Simulation summary

COSe [R3m] was studied in HSE06+D3, where its volume equals 25.6 Å^3/atom.
Within MACE-MPA-0 (machine-learned potential), TaMoRuCo₄Rh [Amm2, #38] (ε_[100] = -3%, uniaxial) is found to have a volume of 12.7 Å^3/atom.
Within r2SCAN, Pb₃MgHg₂Te₆ [Cmmm, #65] (under an applied pressure of 8 GPa) is found to have a volume of 27.6 Å^3/atom.
KReBr₆ [R3̄, #148] was studied in PBEsol, where its volume equals 31.8 Å^3/atom.
Within PBEsol, W₃Pb [Pm3̄n, #223] is found to have a volume of 17.0 Å^3/atom.
Within HSE06, CsHI₂ [I4/mcm, #140] (ε_[100] = -1.5%, uniaxial) is found to have a volume of 43.9 Å^3/atom.
MoCo₂NiSi₅ [Cm, #8] (ε_[001] = +0.5%, uniaxial) was studied in PBEsol, where its volume equals 13.2 Å^3/atom.
LiNi₂ [Imma, #74] was studied in HSE12s (remark: doubtful), where its volume equals 13.2 Å^3/atom.
Within revTPSS, Rb2SnSe2O8 [R-3m] is found to have a volume of 16.4 Å^3/atom.
BC8 Si (ε_[110] = -1.5%, uniaxial) was studied in spline MEAM (force field), where its volume equals 16.9 Å^3/atom. In experiments on unstrained Si (Ia-3), the volume is 18.26 Å³/atom (diffraction).
Within PBEsol, Mo₂Ir₃Co₃ [Pm, #6] is found to have a volume of 12.8 Å^3/atom.
Cs2NaInF6 [Fm-3m] was studied in HSE06, where its volume equals 18.1 Å^3/atom. In experiments on it, the volume is 17.65 Å³/atom (diffraction).